1. spinel Al2CdS4: PBEsol atomic volume 19.2 Å^3/atom [experiment: Al2CdS4 (I-4): volume = 22.82 Å³/atom (diffraction)]
2. AgCuPt2 (space group P4/mmm): PBEsol atomic volume 14.6 Å^3/atom